## GeN<sub>2</sub>Zn (P2<sub>1</sub>/c, No. 14), (010) surface, 12.7 Å thick film
r2SCAN results
remark: doubtful: it includes the strain energy of another functional's geometry
surface energy γ: 1.49 J/m2

## S<sub>4</sub>SnZr (P2/m, No. 10), two-dimensional structure, 2-layer stack
MACE-MPA-0+D3(BJ) (machine-learned potential) results
cleavage energy: 0.44 J/m2

## AuLi<sub>2</sub>P (P6<sub>3</sub>/mmc, No. 194)
PBE results
bulk elastic modulus: 61 GPa

## Nb<sub>3</sub>Re<sub>2</sub>Sc (Cm, No. 8), substitutional zirconium on the scandium site, 1 of 6 replaced
rev-vdW-DF2 results
density of states N(E) averaged over approximately E<sub>F</sub> ± 0.4 eV: 0.581 states/eV per atom

## HfO<sub>8</sub>SiSn<sub>2</sub> (Cmm2, No. 35), neutral oxygen vacancy (site 4 of 4), simulation box of 24 atoms
PBE results
calculated widest DOS gap near the Fermi level E<sub>F</sub>: 1.448 eV
calculated highest occupied to lowest unoccupied eigenvalue gap: 1.448 eV

## β-N<sub>4</sub>Si<sub>3</sub>
PW91 results
calculated lowest direct band-gap energy E<sub>dir</sub>: 4.494 eV
measured: N4Si3 (Fd-3m): band gap 4.85 eV (powder, soft X-ray emission and absorption)

## WMo2 (Fmmm), (100) surface, 7.8 Å film
r²SCAN+rVV10 results
workfunction: 4.22 eV

## β-Sn3N4 (P63/m), (0001) surface, 3.5 Å film
PBE results
valence band maximum below the vacuum level: 6.06 eV
measured: Sn3N4 (Fd-3m): ionisation energy 5.9 eV (film)